Calculated properties

| Formula | Space group | Case | Functional | Remark | Result | measured |
|---|---|---|---|---|---|---|
| Li2GeSe3 | Cc | - | r2SCAN+D3(BJ) | doubtful: it includes the strain energy of another functional's geometry | E_f -0.9 eV per atom | - |
| CaGa2AsPO7 | R3, #146 | - | AM05 | doubtful: it includes the strain energy of another functional's geometry | E_f -1.8 eV per atom | - |
| Hf2RuPdP2 | Pmm2 | - | DFT (r2SCAN) | - | mean atomic volume 18 Å³/atom | - |
| LiHgPS4 | I-4 | - | hybrid DFT (HSE06) | - | calculated band gap Eg 3.4 eV | - |
| CsHBr2 | I4/mcm | - | PET-OMAD-S+D3(BJ) (machine-learned potential) | - | mean atomic volume 31 Å³/atom | - |
| Mo3Al2C | P4132 | +3% biaxial strain in the (110) plane | TM | - | average DOS within approximately ±0.4 eV of the Fermi level 0.642 states/eV per atom | - |
| CoRhH6 | R-3 | - | DFT (PBEsol) | - | E_f 0.1 eV per atom | - |
| NbMo | R-3m | - | DFT (r2SCAN) | - | average DOS within approximately ±0.2 eV of the Fermi level 0.849 states/eV per atom; average Fermi velocity 6.148 10⁵ m/s; relative energy vs. the Imm2 polymorph 375.7 meV/atom | - |
| Mn4C | Pm-3m, #221 | lattice parameters set to Mn4N values | r2SCAN+rVV10 | - | magnetic moment 2.5 μB/atom | - |
| AgAlSTe | C2, #5 | I212121 ordered phase | SevenNet-l3i5 (machine-learned potential) | - | mean atomic volume 26 Å³/atom | - |
| Y3Sc2AlN6 | Pmm2, #25 | - | hybrid DFT (HSE06) | - | calculated band gap Eg 1.2 eV | - |
| HfN | F-43m, #216 | - | RPA@r2SCAN | - | relative energy vs. the P63/mmc polymorph 311.9 meV/atom | - |
| beta-CuCNS | R3m, #160 | - | DFT (r2SCAN) | - | electron effective mass m* 1.55 mₑ | - |
| Mo4NiGaS8 | F-43m, #216 | - | hybrid DFT (HSE06) | - | calculated band gap Eg 0.0 eV | - |
| In2S2Te | R3m, #160 | -2.25% uniaxial strain parallel to [0001] | r2SCAN+D4 | - | average DOS within approximately ±0.2 eV of the Fermi level 0.222 states/eV per atom | - |
| Cd2As3I | C2/c, #15 | under biaxial strain of +1% in the (010) plane | PET-OMAD-S+D3(BJ) (machine-learned potential) | - | mean atomic volume 25 Å³/atom | unstrained Cd2As3I (C2/c): volume 26.35 Å³/atom (diffraction) |
| Mo5RuGe2 | P-4m2, #115 | - | hybrid DFT (HSE06) | - | E_f -0.1 eV per atom | - |
| BaCuZn2 | R-3m, #166 | - | DFT-LDA | - | average DOS within approximately ±0.2 eV of the Fermi level 0.673 states/eV per atom; average Fermi velocity 5.055 10⁵ m/s | - |
| MgAlInSiO6 | R3, #146 | - | MACE-MPA-0 (machine-learned potential) | - | mean atomic volume 10 Å³/atom | - |
| Ru4CoPt3Al8 | I4/mmm, #139 | - | DFT (r2SCAN) | - | average DOS within approximately ±0.4 eV of the Fermi level 0.173 states/eV per atom | - |
| Sc5AuAg4 | P4/mmm, #123 | - | PET-OMat-S (machine-learned potential) | - | frequency of the lowest Γ-point optical mode (negative values denote imaginary frequencies) 42.19 cm-1 | - |
| β-CsPbBr3 | - | - | hybrid DFT (HSE06) | - | strong-absorption onset (α = 10 μm⁻¹) 3.554 eV; power reflection coefficient at 589 nm 12.13 %; n(589 nm) 2.069; imaginary part of the refractive index at 589 nm 0.000; n(193 nm) 1.522; imaginary part of the refractive index at 193 nm 0.707 | - |
| C7H4BrNS | P21 | - | DFT-LDA | doubtful: it includes the strain energy of another functional's geometry | E_f 0.0 eV per atom | - |
| Mn3Pd | I4/mmm | on the lattice of Mn3Co | vdW-DF2 | - | average DOS within approximately ±0.2 eV of the Fermi level 1.220 states/eV per atom | - |
| WIr2 | C2/m, #12 | - | BEEF-vdW | - | calculated band gap Eg 0.0 eV | - |
| Nb3SnS5Se3 | P3m1, #156 | - | r2SCAN+rVV10 | - | average DOS within approximately ±0.4 eV of the Fermi level 0.488 states/eV per atom | - |
| ordered SnPbS0.5Se1.5 | P3m1, #156 | pressure: 4.5 GPa | DFT-LDA | - | electron effective mass m* 0.16 mₑ | - |
| Rb2TiWN4 | I-4, #82 | under biaxial strain of +2% in the (001) plane | hybrid DFT (HSE06) | - | calculated smallest direct gap 2.735 eV; directionally averaged hole effective mass (harmonic mean) 0.673 mₑ; strain energy 4.091 meV/atom; ⟨σ∥⟩ (tension positive) 1.723 GPa | - |
| NbSn2Se3S3 | R3, #146 | - | PET-OMat-S (machine-learned potential) | doubtful: it includes the strain energy of another functional's geometry | E_f -0.5 eV per atom | - |
| MnRh2Pb4 | P4/mmm, #123 | - | MACE-MPA-0 (machine-learned potential) | not the ground state | mean atomic volume 22 Å³/atom | - |
| Ba2SrTi3O9 | Cm, #8 | +4.5% shear deformation between [001] and [100] | DFT (r2SCAN) | - | electron effective mass m* 0.93 mₑ | - |
| SeBr3 | Cm, #8 | - | HSE06+D3 | doubtful | directionally averaged hole effective mass (harmonic mean) 3.051 mₑ | - |